Al₈IrCu₇O₁₆ (C2/m, monoclinic), middle pair / r2SCAN meta-GGA / computed max. energy gap near EF: 1.246 eV / computed electronic gap between occupied and empty levels: 0.000 eV
AlZn₂AgO₄ (I4̄2m, tetragonal), O-site F, 1 in 20 / HSE06 hybrid DFT / computed max. energy gap near EF: 1.682 eV / computed electronic gap between occupied and empty levels: 0.000 eV
CdAt₃ (C2, monoclinic), At-site Te (site 1 of 4), 1 in 24 / HISS (remark: doubtful) / computed max. energy gap near EF: 1.554 eV
SnHf₂GeO₈ (Pmmm, orthorhombic), neutral Ge vacancy, 48-atom cell / DD-r²SCANH / computed max. energy gap near EF: 3.520 eV / computed electronic gap between occupied and empty levels: 3.520 eV / total spin moment ms of the cell: 4 Bohr magnetons / largest atomic spin magnetic moment: 0.812 Bohr magnetons
ordered Sb₂Se₁.₅Te₁.₅ (Cm, monoclinic), Te-site As (site 2 of 3), 1 in 9 / HSE06+D3(BJ) / computed max. energy gap near EF: 0.218 eV / computed electronic gap between occupied and empty levels: 0.000 eV [measured: undoped Sb2Se1.5Te1.5 (alloy): optical gap = 0.09 eV (optical properties)]
VScO₄ (C2/c, monoclinic) / DD-r²SCANH / computed max. energy gap near EF: 4.169 eV / computed electronic gap between occupied and empty levels: 4.169 eV [measured: VScO4 (I41/amd): optical gap = 3.49 eV (77 K, lowest band of the luminescence excitation spectrum)]
NbLaBa₂O₆ (C2/m, monoclinic), Ba-site Lu, 1 in 6 / HSE06 hybrid DFT (remark: doubtful: the cells may be in different spin or electronic states, so their differences needn't come from the stated change) / computed max. energy gap near EF: 4.707 eV
chalcopyrite MgGeP₂, Mg-site Ca, 1 in 8 / HSE06 hybrid DFT / computed max. energy gap near EF: 2.011 eV / computed electronic gap between occupied and empty levels: 2.011 eV [measured: undoped MgGeP2 (sphalerite, F-43m): band gap = 2.0 eV]
Hg₂Sb₂O₇ pyrochlore, neutral O vacancy (2-fold site), 44-atom cell / MS-B86bl / computed max. energy gap near EF: 0.688 eV / computed electronic gap between occupied and empty levels: 0.688 eV
TlKCl₂ (P4/mmm, tetragonal), neutral Tl vacancy, 32-atom cell / SCAN+rVV10 / computed max. energy gap near EF: 2.974 eV / computed electronic gap between occupied and empty levels: 0.000 eV
ScSi₂TaO₈ (I4̄, tetragonal), Sc-site Al, 1 in 4 / OFR2 / computed max. energy gap near EF: 3.660 eV / computed electronic gap between occupied and empty levels: 3.660 eV
CaSnO3 (R-3), Gd substituting for Ca, 12.5% Gd / r²SCAN0 / computed max. energy gap near EF: 5.092 eV / computed electronic gap between occupied and empty levels: 0.000 eV [measured: undoped CaSnO3 (R-3): band gap = 4.4 eV (powder, optical absorption)]
BaZnCl4 (Pbcn), neutral Cl vacancy (site 1 of 2), 24-atom cell / r²SCAN+D4 / computed max. energy gap near EF: 2.629 eV / computed electronic gap between occupied and empty levels: 1.282 eV
melilite CoSr₂Ge₂O₇, Co-site Sb, 1 in 4 / r2SCAN meta-GGA (remark: doubtful) / computed max. energy gap near EF: 0.959 eV
In₅CuS₄Se₄ (P4̄2m, tetragonal), neutral Se vacancy, 28-atom cell / DFT-LDA / computed max. energy gap near EF: 0.444 eV / computed electronic gap between occupied and empty levels: 0.444 eV [measured: In5CuS4Se4 (phase not stated): band gap = 1.3 eV (film, spray pyrolysis)]
CrVP2O8F2 (P-1), neutral O vacancy (site 1 of 4), 28-atom cell / r²SCAN0 (remark: doubtful) / computed max. energy gap near EF: 3.615 eV
SnBa₃O (Imma, orthorhombic), O-site P, 25% P / HSE06 hybrid DFT / computed max. energy gap near EF: 0.235 eV / computed electronic gap between occupied and empty levels: 0.000 eV
Zn₆CdO₇ (Imm2, orthorhombic) / HSE06 hybrid DFT / computed max. energy gap near EF: 2.048 eV / computed electronic gap between occupied and empty levels: 2.048 eV
chalcopyrite CuBSe2 (I-42d) / TASK / computed max. energy gap near EF: 2.131 eV / computed electronic gap between occupied and empty levels: 2.131 eV
K₃GeSe₃ (C2/m, monoclinic) / HSE06 hybrid DFT / computed max. energy gap near EF: 2.850 eV / computed electronic gap between occupied and empty levels: 2.850 eV
ordered Ga₀.₇₅Al₀.₂₅As (P4̄m2, tetragonal), Ga-site Si (site 1 of 2), 16.7% Si / HSE06 hybrid DFT (remark: doubtful: differences from other cells or methods may come from unequal k-meshes, smearings or other settings) / computed max. energy gap near EF: 1.262 eV [measured: Ga0.75Al0.25As (alloy, F-43m): band gap = 1.81 eV (film, 300 K, direct, reflectivity)]
B₄PAsSb₂ (Pmm2, orthorhombic) / HSE06 hybrid DFT / computed max. energy gap near EF: 0.889 eV / computed electronic gap between occupied and empty levels: 0.889 eV
spinel In₂CdO₄, In-site Ga, 1 in 16 / DD-RSH-CAM / computed max. energy gap near EF: 3.641 eV / computed electronic gap between occupied and empty levels: 3.641 eV
NiScLiSi (F4̄3m, cubic), neutral Ni vacancy, 32-atom cell / BLYP / computed max. energy gap near EF: 0.372 eV / computed electronic gap between occupied and empty levels: 0.372 eV